Calculated properties

Crystal & Symmetry & Functional & Result & experiment \\
\hline
CuN3 & I41/a & r2SCAN+D4 & theoretical band gap 1.2 eV & band gap 4.17 eV \\
L21-AlNi2Ti & - & DFT-r2SCAN & unit cell dimension a 5.843 Å & a = 5.85 Å (L2_1 (Heusler)) \\
defect chalcopyrite CdGa2S4 & I-4 & BEEF-vdW & E_f -0.7 eV/atom & - \\
phenacite-type trigermanium tetranitride & - & optB88-vdW & unit cell dimension a 8.113 Å; c-axis lattice parameter 3.109 Å & a = 8.038, c = 3.074 Å (powder) \\
lithium gadolinium tetrafluoride (LiGdF4) & I4_1/a, #88 & vdW-DF-cx & bulk modulus B0 78 GPa & bulk modulus 76 GPa (Birch-Murnaghan fit) \\
tetragonal platinous sulfide & - & DFT-PBEsol & unit cell dimension a 3.475 Å; c-axis lattice parameter 6.068 Å & a = 3.469, c = 6.109 Å (tetragonal, B17) \\
C40 VSi2 & P6422 & DFT-PBE & longitudinal wave velocity vl 8.95 km/s; transverse sound velocity 5.64 km/s; Debye temperature 790 K & longitudinal speed of sound 8.76 km/s (by ultrasonic measurement), transverse speed of sound 5.535 km/s (ultrasonic), Debye temperature 660 K (calorimetric, low-temperature specific heat) \\
CdSe4SnTl2 & I-42m, #121 & rev-vdW-DF2 & cell volume per atom 28 Å³ per atom & - \\